{"formula": "(0001) MnV₅Cl₁₂ surface", "sg": "P3̄m1, trigonal", "xc": "r2SCAN+U+rVV10", "surface energy [J/m²]": 0.12}
{"formula": "Tm₂ZrO₅", "sg": "C2/m, monoclinic", "xc": "r2SCAN0, of the electrons alone, at long wavelengths", "birefringence": 0.054, "refractive index": 1.810}
{"formula": "CrO₂", "sg": "Pbcn, orthorhombic", "xc": "r2SCAN+U", "volume [Å³ per atom]": 9.4, "lab value": "CrO2 (P42/mnm): volume 9.50 Å³/atom (diffraction)"}
{"formula": "Cu₃TaO₄", "sg": "I23, cubic", "xc": "Meep, on r2SCAN+U with the gap of HSE06", "wire-grid extinction ratio at 193 nm [dB]": 23.0, "wire-grid transmittance at 193 nm [%]": 30}
{"formula": "BeP₂", "sg": "I4₁/a, tetragonal", "xc": "HSE06", "computed least direct gap [eV]": 1.84, "density [g/cm³]": 2.51, "energy above competing phases [meV/atom]": -224, "lab value": "BeP2 (phase not stated): density 2.49 g/cm³"}
{"formula": "Zn₂SiO₄", "sg": "R3̄, rhombohedral", "xc": "r2SCAN", "volume [Å³ per atom]": 12.4, "lab value": "volume 12.52 Å³/atom (diffraction)"}
{"formula": "KTaO3", "sg": "Pm-3m", "xc": "r2SCAN, harmonic", "lowest optical phonon at Γ (negative if imaginary) by r2SCAN [cm⁻¹]": -20, "highest phonon at Γ without the LO shift by r2SCAN [cm⁻¹]": 531, "lowest phonon among the waves that double the cell (negative if imaginary) by r2SCAN [cm⁻¹]": 42, "most imaginary phonon (negative, or 0 if there is none) by r2SCAN [cm⁻¹]": -20, "top of the phonon spectrum by r2SCAN [cm⁻¹]": 929, "frequency of the octahedra's tilt by r2SCAN (negative if imaginary) [cm⁻¹]": 159, "lab value": "highest zone-centre phonon 543 cm⁻¹ (powder, 300 K, infrared reflectivity)"}
{"formula": "(BF₃)(CF₄)₂(ClO₂F)", "sg": "P1, triclinic", "xc": "r2SCAN+rVV10", "volume [Å³ per atom]": 13.3}
{"formula": "Ca₄CoHf₅Ti₅TaO₂₈", "sg": "P1, triclinic", "xc": "G0W0 with the Bethe-Salpeter equation (from r2SCAN)", "computed optical gap by G0W0 and the Bethe-Salpeter equation [eV]": 1.44, "energy of the lowest direct exciton by G0W0 and the Bethe-Salpeter equation [eV]": 1.47, "computed binding energy of the exciton that the optical gap counts [eV]": 1.94}
{"formula": "alpha-TiNI", "sg": "Pmmn", "xc": "HSE06", "computed least direct gap [eV]": 0.44, "computed band gap with spin-orbit coupling [eV]": 0.37}
{"formula": "MgNi", "sg": "Pm3̄m, cubic", "xc": "r2SCAN", "volume [Å³ per atom]": 13.7}
{"formula": "Sr₃CaHf₄O₁₂", "sg": "Pm, monoclinic", "xc": "HSE06", "computed least direct gap [eV]": 5.91, "density [g/cm³]": 7.47, "energy above competing phases [meV/atom]": 7}
{"formula": "MgRhBi", "sg": "Ima2, orthorhombic", "xc": "r2SCAN+rVV10", "shear modulus [GPa]": 37, "Young's modulus [GPa]": 98}
{"formula": "MgNiP2O7", "sg": "C2", "xc": "r2SCAN+U", "computed least direct gap [eV]": 3.96}
{"formula": "Sr₂AlRhO₆", "sg": "P6₃mc, hexagonal", "xc": "r2SCAN", "volume [Å³ per atom]": 12.1}
{"formula": "LiCaAg2SnBi", "sg": "P-4m2", "xc": "r2SCAN", "magnetic moment [μB per atom]": 0.00}
{"formula": "SrMgZnN₂", "sg": "P3̄m1, trigonal", "xc": "Meep, on r2SCAN with the gap of HSE06", "wire-grid extinction ratio at 193 nm [dB]": 49.5, "wire-grid transmittance at 193 nm [%]": 28}
{"formula": "CaLa(O₂)₂F", "sg": "P1, triclinic", "xc": "HSE06", "computed band gap [eV]": 5.37}
{"formula": "Ge2SeS", "sg": "R3m", "case": "(10-14) surface", "xc": "r2SCAN+rVV10", "surface energy [J/m²]": 0.36}
{"formula": "Rh3SbS6", "sg": "R3", "xc": "r2SCAN", "magnetic moment [μB per atom]": 0.00}
{"formula": "SrNiC₂", "sg": "P4₁, tetragonal", "xc": "r2SCAN", "magnetic moment [μB per atom]": 0.00}
{"formula": "LaCuO₃", "sg": "Pnma, orthorhombic", "xc": "r2SCAN+U", "magnetic moment [μB per atom]": 0.00}
{"formula": "Ti₂Nb₄V₄O₁₁", "sg": "C2/m, monoclinic", "xc": "r2SCAN+U", "largest atomic moment [μB]": 2.17, "magnetisation [T]": 0.00, "lead of parallel spins over the best other order [meV per magnetic atom]": -221}
{"formula": "Cu6Be2Si3", "sg": "Ibam", "xc": "r2SCAN", "magnetic moment [μB per atom]": 0.00}